First-principles data

Task: estimate the PBEsol result for Cu2CdSiS4 (I-42m).
Answer: harmonic mean of the directional hole effective masses 0.488 mₑ and median energy of optical transitions 4.961 eV

Q: What does r2SCAN give for BaAgNaSe2 (No. 67) (at the lattice parameters of BaAgCuSe2)?
A: The harmonic mean of the directional hole effective masses is 0.577 mₑ, the G_VRH is 21.52 GPa, the VRH Young's modulus is 57.44 GPa, the Poisson's ratio νH in the Hill approximation is 0.335 and the longitudinal acoustic velocity (polycrystalline average) is 3.869 km s⁻¹.

Task: estimate the r2SCAN result for LaMnSbO6 (No. 149) (under 9 GPa) (remark: doubtful).
Answer: harmonic mean of the directional hole effective masses 2.644 mₑ

Experimentally, unstrained PbS (halite, Fm-3m) has a hole mass of 0.1 m_e (density-of-states).
Task: estimate the GLLB-SC result for PbS (P63mc) (-1% biaxial strain in the (0001) plane).
Answer: harmonic mean of the directional hole effective masses 0.463 mₑ

Q: What does PBEsol give for Cs2TaOBr5 (No. 107)?
A: The harmonic mean of the directional hole effective masses is 1.116 mₑ.

Task: estimate the PBEsol result for BSiPN4 (R3).
Answer: harmonic mean of the directional hole effective masses 1.144 mₑ

Q: What does WC give for KNbO3 (No. 38) (remark: doubtful)?
A: The harmonic mean of the directional hole effective masses is 1.631 mₑ.

Q: What does r2SCAN give for cubic SrSnO3 (Pm-3m) (+1.5% biaxial strain in the (111) plane)?
A: The harmonic mean of the directional hole effective masses is 1.040 mₑ, the energy relative to the unstrained structure is 5.537 meV atom⁻¹ and the mean in-plane normal stress in the tension-positive convention is 4.607 GPa.

Q: What does PBEsol give for SbGa3Se4Te2 (No. 8) (remark: doubtful)?
A: The harmonic mean of the directional hole effective masses is 0.555 mₑ.

Q: What does LDA give for HgMg3Se3Te (No. 156) (remark: doubtful: the gap is so narrow that the bands may be inverted)?
A: The harmonic mean of the directional hole effective masses is 0.152 mₑ.

Task: estimate the r2SCAN result for Sc2O3 (No. 60) (at the lattice parameters of In2O3) (remark: doubtful).
Answer: harmonic mean of the directional hole effective masses 1.386 mₑ

Q: What does HSE06 give for SiGe5N8 (No. 6) (remark: doubtful: two programs disagree under PBEsol)?
A: The harmonic mean of the directional hole effective masses is 7.023 mₑ.

Task: estimate the r²SCAN+D3(BJ) result for C7H5Br2NO2 (P-1) (-1.5% uniaxial strain along [001]).
Answer: harmonic mean of the directional hole effective masses 2.809 mₑ

Task: estimate the EV93 result for Na3Mn2BiO6 (C2) (+2.25% biaxial strain in the (001) plane) (remark: doubtful).
Answer: harmonic mean of the directional hole effective masses 1.898 mₑ

Task: estimate the r2SCAN result for In3AlP2Sb2 (P-4m2).
Answer: harmonic mean of the directional hole effective masses 0.124 mₑ

Measurements on unstrained CuAlO2 (delafossite 3R, R-3m) find a hole mass of 0.6 m_e (single crystal, in the basal plane, 300 K, ARPES).
Q: What does r²SCAN+D3(BJ) give for 2H-CuAlO2 (P63/mmc) (+2.4% uniaxial strain along [11-20], other dimensions held) (remark: doubtful)?
A: The harmonic mean of the directional hole effective masses is 7.897 mₑ.

Task: estimate the TASK result for elpasolite K2LiAlH6.
Answer: harmonic mean of the directional hole effective masses 0.781 mₑ and median energy of optical transitions 9.436 eV

Task: estimate the r2SCAN result for Rb4O8ICl3 (No. 44) (under uniaxial strain of +1% in the [010] direction).
Answer: harmonic mean of the directional hole effective masses 1.774 mₑ, energy relative to the unstrained structure 0.088 meV atom⁻¹ and uniaxial tensile stress (negative in compression) 0.269 GPa

Q: What does PBEsol give for Ca3MgZn2N2P2 (Pm)?
A: The harmonic mean of the directional hole effective masses is 0.262 mₑ and the median energy of optical transitions is 3.776 eV.

Task: estimate the PBEsol result for HfVO4 (No. 12) (under biaxial strain of +2.4% in the (001) plane, other dimensions fixed).
Answer: harmonic mean of the directional hole effective masses 4.315 mₑ, maximum local spin moment 0.980 μB, energy relative to the unstrained structure 15.65 meV atom⁻¹ and mean in-plane normal stress in the tension-positive convention 8.073 GPa

Task: estimate the r2SCAN result for In2Ga3P4As (Cm) (at 2 GPa).
Answer: harmonic mean of the directional hole effective masses 0.213 mₑ

Task: estimate the r²SCAN+D3(BJ) result for Pb4H6Cl10Si4 (No. 2) (under uniaxial strain of -1.2% in the [100] direction) (remark: doubtful).
Answer: harmonic mean of the directional hole effective masses 5.249 mₑ

Task: estimate the PBEsol result for PbSbSe2I (No. 12) (under 4.5 GPa).
Answer: harmonic mean of the directional hole effective masses 0.401 mₑ

Task: estimate the rVV10 result for C17H15NO4 (P1) (+2% biaxial strain in the (001) plane) (remark: doubtful).
Answer: harmonic mean of the directional hole effective masses 6.992 mₑ